CdSnSCl2 (#63) / HSE12s / theoretical band-gap energy: 3.30 eV; vs expt.: CdSnSCl2 (orthorhombic): band gap = 2.87 eV
Ba-Ca-Pb compound BaCa7Pb16 (#6) / HISS / theoretical band-gap energy: 0.00 eV
V-Al compound V4Al5 (#139) / r2SCAN / theoretical band-gap energy: 0.00 eV
Ba2Ca3Ag2 (C2/m), (110) surface, 12.6 Å film / HSE06 / theoretical band-gap energy: 0.00 eV
MgCu2Se2, (11-20) film, about 8 Å thick (on the ordered crystal's own axes), with Te for the outermost Se / HSE06 / theoretical band-gap energy: 1.52 eV
La2RhAs2 (lanthanum rhodium arsenide) (#194), (11-20) surface, 8.5 Å thin film / HSE12 / theoretical band-gap energy: 0.00 eV
YNi2CuGa4 (R-3m), (11-20) surface, 8.1 Å film / HSEsol / theoretical band-gap energy: 0.00 eV
BaVS3 (C2221), (110) surface, 5.7 Å film / r2SCAN / theoretical band-gap energy: 0.68 eV
In3P2As (#9), (010) surface, 12.6 Å thin film / LDA / theoretical band-gap energy: 0.76 eV
Ca6PdAu5 (Cmmm), (010) surface, 7.5 Å film / HSE06 / theoretical band-gap energy: 0.00 eV
FeNbGe2 (iron niobium germanide) (#129), (100) surface, 5.4 Å thin film / r2SCAN / theoretical band-gap energy: 0.00 eV
C (P6/mmm) / r²SCAN+rVV10 / theoretical band-gap energy: 0.00 eV; vs expt.: C (diamond, Fd-3m): band gap = 5.33 eV (indirect)
Nb-Rh compound Nb3Rh (#225) / HISS+SOC / theoretical band-gap energy: 0.00 eV; vs expt.: Nb3Rh (Pm-3n): band gap = 0 eV (a metal, no gap)
KMg4Bi3 (R-3m) / HSE06 / theoretical band-gap energy: 0.51 eV
GdGa2 (P6/mmm), (11-20) surface, 4.2 Å film / HSE06 / theoretical band-gap energy: 0.00 eV
Pb3SeTe2 (#129) / HSE06 / theoretical band-gap energy: 0.89 eV
InGa4P5 (indium gallium phosphide) (#119), (100) surface, 7.8 Å thin film / HSE06 / theoretical band-gap energy: 1.85 eV
Ta-Pd compound TaPd2 (#71) / HSE06 / theoretical band-gap energy: 0.00 eV
Sc-Ru-Cu compound Sc3Ru2Cu (#123) / r²SCAN-L / theoretical band-gap energy: 0.00 eV
Y2MoWAs6 (Pm) / r2SCAN / theoretical band-gap energy: 0.00 eV
Co-Cu-Sn compound CoCuSn2 (#187), (11-20) surface, 8.0 Å thin film / HSE06 / theoretical band-gap energy: 0.00 eV
Pd-Au-Cu compound Pd3Au4Cu (#12), (010) surface, 8.0 Å thin film / LDA / theoretical band-gap energy: 0.00 eV
Fe-Co-Ni compound FeCoNi4 (#6) / AM05 / theoretical band-gap energy: 0.00 eV
VNi2Al (P4/mmm) / r2SCAN / theoretical band-gap energy: 0.00 eV; vs expt.: VNi2Al (Heusler, Fm-3m): band gap = 0 eV (a metal, no gap)
W2Mo3S9Se (#8), atomically thin sheet, 2 monolayers / HISS+SOC / theoretical band-gap energy: 1.71 eV
La-Ni-Sn compound La3NiSn (#194), (10-10) surface, 6.4 Å thin film / HISS / theoretical band-gap energy: 0.00 eV
Ag-Cu-In compound Ag4CuIn (#156), (11-20) surface, 8.8 Å thin film / HSE12 / theoretical band-gap energy: 0.00 eV
Y-Cu-Bi compound YCuBi2 (#129), (100) surface, 6.7 Å thin film / HSE06 / theoretical band-gap energy: 0.00 eV
Hf-In compound HfIn2, (001)-oriented film, approximately 13 Å thick / LDA / theoretical band-gap energy: 0.00 eV
Y5Te (yttrium telluride) (#123), (110) surface, 10.7 Å thin film / LDA / theoretical band-gap energy: 0.00 eV
CaRuO3 (calcium ruthenium oxide) (#63) / M06-SX / theoretical band-gap energy: 0.00 eV; vs expt.: CaRuO3 (Pnma): band gap = 0 eV (a metal, no gap)
Ni2Ge3O8 (#12), (100) surface, 9.4 Å thin film / r²SCAN+rVV10 / theoretical band-gap energy: 1.91 eV